Computed values

With r2SCAN, we obtain for hexagonal BeTe (11-20) in P6_3mc a VBM depth below vacuum of 5.62 eV.
Calculations on M'-fergusonite TaHoO4 (0 1 0) with r2SCAN (remark: 4f levels left out) yield a VBM depth below vacuum of 7.94 eV.
Calculations on weberite-type TaHo3O7 (1 0 1) with r2SCAN (remark: 4f levels left out) yield a VBM depth below vacuum of 6.48 eV.
Calculations on trigonal AlMgLiH6 (03-32) in P321 with r2SCAN yield a VBM depth below vacuum of 5.83 eV.
Calculations on the (0001) surface of SrLa4Ti4O15 in P321 with PBEsol yield a VBM depth below vacuum of 5.39 eV.
Calculations on orthorhombic RuOCl2 (0 0 1) in Immm with r2SCAN+rVV10 yield a VBM depth below vacuum of 6.38 eV.
With r2SCAN, we obtain for zinc blende GaP (1 1 0) a VBM depth below vacuum of 5.54 eV. Measurements on the (110) surface of GaP (F-43m) find an ionisation energy of 6.01 eV ((110) face).